trigonal Mo3CrN4 [P-3m1, trigonal], -0.8% uniaxial strain parallel to [1-100] by PBEsol -> lattice constant a 2.783 Å, lattice constant c 11.02 Å, density 8.850 g/cm³, mean distance to the nearest neighbour 2.102 Å, shortest distance from N to its first shell of neighbours 2.023 Å, longest distance from N to its first shell of neighbours 2.154 Å
4H-SrMnO3 [P63/mmc, hexagonal] by PBEsol (remark: not the ground state) -> lattice constant a 5.422 Å, lattice constant c 9.060 Å, density 5.486 g/cm³, mean distance to the nearest neighbour 2.048 Å, shortest distance from Mn to another atom 1.873 Å; vs measured: a = 5.443, c = 9.07 Å (4H hexagonal, powder, diffraction)